Simulation summary

Pd4ZnAl3 [I4/mmm] by DFT-r2SCAN => shear modulus 52 GPa, Young modulus 142 GPa
Nd14Bi6O15 [Amm2] by DFT-r2SCAN => energy width ΔE of the transparent range above the lowest plasmon resonance 0.59 eV, width of the photon-energy range with indefinite permittivity 1.74 eV, C* 37, lightness L* 46, CIE a* 37, CIELAB b* -5
Na5Pr4Ge4O16F [I-4] by DFT-r2SCAN => atomic volume 14 Å3/atom
HgCdTe2 [Cmmm] by r2SCAN+rVV10 => E_f -0.3 eV per atom
ZnTl2SiP4 [I-42m] by DFT-r2SCAN => magnetic moment per atom 0.0 μB per atom
Ga3Al3O8 [Cm] by DFT-r2SCAN => B0 146 GPa
In3Sn3Sb2 [P-4m2], (110) surface plane by DFT-r2SCAN => surface formation energy 0.5 J/m^2
SrPd2Al2 [I4/mmm], (001) surface plane by DFT-r2SCAN => surface formation energy 0.9 J/m^2
ilmenite-type calcium stannate, (0001) surface plane by DFT-r2SCAN => valence band maximum below the vacuum level 4.4 eV; vs lab value: CaSnO3 (Pnma): ionisation energy = 8.305 eV (film, 12 nm, in situ UPS)
AcSbO3 [R3c] by DFT-r2SCAN => magnetic moment per atom 0.0 μB per atom
Mn3Ge [Cmcm] by DFT-r2SCAN => mass per unit volume 6.57 g/cm³, E_hull (compound itself excluded from the hull) 38 meV atom⁻¹, cohesive energy (E_coh) 3.51 eV per atom, N(EF) 0.47 per eV per atom
Pb25Mg7Se8S24 [R3m] by DFT-r2SCAN => electronic dielectric constant 11.54
PbBiTe2 [R-3m] by r2SCAN+rVV10 => atomic volume 33 Å3/atom
Ca2Cu3Zn8Al6 [Cmcm], (010) surface plane by DFT-r2SCAN => surface formation energy 1.2 J/m^2
rock-salt barium oxide by an independent-particle absorption spectrum (r2SCAN, shifted to HSE06's gap) => computed absorption onset offset E_onset − Eg 0.24 eV, birefringence at a wavelength of 589 nm 0.000, 589 nm refractive index 1.97; vs lab value: refractive index = 1.98 (at 589 nm, made by fusion)
Rh2MnGa [Fm-3m] by DFT-r2SCAN => atomic volume 14 Å3/atom
Cu2BeSiS4 [P-42m] by DFT-r2SCAN => E_f -0.7 eV per atom
ScGa2 [Cmcm], (112) surface plane by r2SCAN+rVV10 => surface formation energy 1.3 J/m^2
Be2PN3 [Pnma] by DFT-r2SCAN => shear modulus 181 GPa, Young modulus 428 GPa
MgCu3 [Pm-3m] by DFT-r2SCAN => mass per unit volume 6.90 g/cm³, E_hull (compound itself excluded from the hull) 71 meV atom⁻¹, cohesive energy (E_coh) 3.37 eV per atom, N(EF) 0.30 per eV per atom
FeAlGe [I4mm], (103) surface by DFT-r2SCAN => surface formation energy 1.3 J/m^2
CaTaN2 [R-3m] by phonons alone in r2SCAN, at 300 K => electron mean free path λ at room temperature (r2SCAN) 2.0 nm
Lu2ScTcC4 [Immm] by DFT-r2SCAN => computed energy gap 0.0 eV
ZnFeO(PO4) [Cc] by r2SCAN+U => magnetic moment per atom 0.0 μB per atom
Si2Te3 [P-31m] by r2SCAN+rVV10 => E_f -0.1 eV per atom; vs lab value: Si2Te3 (P-31c): formation enthalpy = -18.3 kcal/mol (mass spectrometry of vapour)
BiMg2O4 [Fd-3m] by DFT-r2SCAN => maximum local magnetic moment 0.16 μB, saturation magnetization 0.00 T, abs(P(EF)) 0.00 %, E(lowest non-FM order) − E(FM) -7 meV per magnetic atom
Mg6Rh3Sn [P4/mmm], (001) surface by DFT-PBEsol => surface formation energy 0.6 J/m^2
HfRu2Ir2Ga2Al [R3m] by r2SCAN+rVV10 => atomic volume 14 Å3/atom
Pt4Hf3S14 [R-3] by r2SCAN+rVV10 => magnetic moment per atom 0.0 μB per atom
rhombohedral yttrium oxyfluoride [R-3m] by DD-RSH-CAM with spin-orbit coupling => computed energy gap 8.5 eV; vs lab value: band gap = 7.2 eV (powder)
LuCu6Ta7O22 [C2] by DFT-r2SCAN => E_f -2.5 eV per atom
MgPtAs6 [R-3] by DFT-r2SCAN => magnetic moment per atom 0.0 μB per atom